Computed values

Co<sub>8</sub>GeSi<sub>7</sub> [Pm] / PBE / average volume per atom: 11.9 Å³ per atom
hafnium zirconium titanium nitride HfZr<sub>2</sub>Ti<sub>2</sub>N<sub>5</sub> [R3m] / MACE-MPA-0 (machine-learned potential) / average volume per atom: 11.1 Å³ per atom
HfZrSi<sub>2</sub>O<sub>8</sub> [I-4m2], under an applied pressure of 5 GPa / PBEsol / average volume per atom: 10.5 Å³ per atom
aluminum tantalum niobium oxide Al<sub>2</sub>TaNbO<sub>8</sub> [P2] / PET-OMAD-S (machine-learned potential) / average volume per atom: 10.0 Å³ per atom
gold indium antimonide Au<sub>4</sub>In<sub>7</sub>Sb [Amm2] / PET-OMAD-S (machine-learned potential) / average volume per atom: 23.6 Å³ per atom
Cd<sub>2</sub>SO [P4/mmm] / vdW-DF-C09 / average volume per atom: 16.6 Å³ per atom
Ta<sub>2</sub>Hf<sub>2</sub>CN<sub>3</sub> [P-6m2] / PET-OMAD-S (machine-learned potential) / average volume per atom: 11.2 Å³ per atom
SrO [P63/mmc] / rigid-ion Morse (force field) / average volume per atom: 17.2 Å³ per atom [expt.: SrO (Fm-3m): volume = 17.18 Å³/atom (diffraction)]
hafnium titanium silicide HfTi<sub>3</sub>Si<sub>4</sub> [P2<sub>1</sub>/m], +3% equibiaxial strain in (001) / MACE-MPA-0 (machine-learned potential) / average volume per atom: 16.1 Å³ per atom
PbCu2 [I4/mmm] / PBE / average volume per atom: 17.9 Å³ per atom
hafnium(IV) chloride (HfCl<sub>4</sub>) [P2/c] / PBE+D3(BJ) / average volume per atom: 27.3 Å³ per atom [expt.: volume = 27.35 Å³/atom (diffraction)]
Bi<sub>4</sub>Te<sub>3</sub>SSe<sub>2</sub> [Pm], -1% [001] uniaxial strain / GFN1-xTB (tight binding) / average volume per atom: 27.2 Å³ per atom
gadolinium ruthenium platinum arsenide GdRu<sub>3</sub>Pt<sub>3</sub>As<sub>4</sub> [P-6m2] / PBE+U / average volume per atom: 16.6 Å³ per atom
MgZnAl4O8 [F-43m], -2% uniaxial strain along [001] / rigid-ion Morse (force field) / average volume per atom: 9.3 Å³ per atom
YScTa2O8 [P2], +1.5% biaxial strain in the (001) plane / PBEsol / average volume per atom: 12.3 Å³ per atom
VN [P4/nmm], at 4 GPa / vdW-DF-cx / average volume per atom: 8.5 Å³ per atom [expt.: VN (Fm-3m) at ambient pressure: volume = 8.77 Å³/atom (diffraction)]
27R-carborundum, -0.5% equibiaxial strain in (0001) / PET-OMat-S (machine-learned potential) / average volume per atom: 10.4 Å³ per atom [expt.: unstrained SiC (27-layer polytype, R3m): volume = 10.34 Å³/atom (diffraction)]
Cu<sub>3</sub>PAs [P-6m2], under an applied pressure of 8 GPa / PBEsol / average volume per atom: 15.7 Å³ per atom
zinc aluminum zirconium nitride ZnAl<sub>2</sub>ZrN<sub>4</sub> [Pm], under an applied pressure of 6 GPa / PBEsol / average volume per atom: 11.6 Å³ per atom
Pt<sub>4</sub>SiGe<sub>3</sub> [Pm], +3% equibiaxial strain in (100) / PET-OMAD-S (machine-learned potential) / average volume per atom: 16.2 Å³ per atom
PbZrO3 [P4mm] / PBEsol / average volume per atom: 14.4 Å³ per atom [expt.: PbZrO3 (Pbam): volume = 14.27 Å³/atom (100 K, diffraction)]
beta-zinc pyrovanadate [C2/m] / PBE / average volume per atom: 13.1 Å³ per atom [expt.: volume = 12.71 Å³/atom (diffraction)]
SrCaNbTiO<sub>6</sub> [F-43m] / PBE / average volume per atom: 12.6 Å³ per atom
tungsten diphosphide (WP<sub>2</sub>) [I4/mmm] / r²SCAN+D3(BJ) / average volume per atom: 13.4 Å³ per atom [expt.: WP2 (Cmc21): volume = 14.64 Å³/atom (diffraction)]
2H-tungsten(IV) selenide, under an applied pressure of 1 GPa / GFN1-xTB (tight binding) / average volume per atom: 18.5 Å³ per atom [expt.: WSe2 (P63/mmc) at ambient pressure: volume = 20.26 Å³/atom (diffraction)]
ZrSnS2Se2 [Cm] / r²SCAN+D3(BJ) / average volume per atom: 24.7 Å³ per atom
zinc cadmium telluride Zn<sub>3</sub>CdTe<sub>4</sub> [P6<sub>3</sub>mc] / MACE-MPA-0 (machine-learned potential) / average volume per atom: 31.5 Å³ per atom
Ag<sub>2</sub>Sc<sub>2</sub>TeSe<sub>3</sub> [Fmm2] / MACE-MPA-0 (machine-learned potential) / average volume per atom: 30.1 Å³ per atom
wurtzite gallium(III) phosphide / PBEsol / average volume per atom: 20.1 Å³ per atom [expt.: GaP (F-43m): volume = 20.24 Å³/atom (diffraction)]
arsenic(III) selenide (As<sub>2</sub>Se<sub>3</sub>) [C2/m] / r²SCAN+D3(BJ) / average volume per atom: 24.0 Å³ per atom [expt.: volume = 23.13 Å³/atom (diffraction)]
rock-salt cadmium(II) sulfide, starting from the Pmmn structure / PBE+D3(BJ) / average volume per atom: 20.0 Å³ per atom [expt.: CdS (F-43m): volume = 24.81 Å³/atom (diffraction)]
CdZnSSe [Pmm2], +0.75% biaxial strain in the (100) plane / PBEsol / average volume per atom: 23.7 Å³ per atom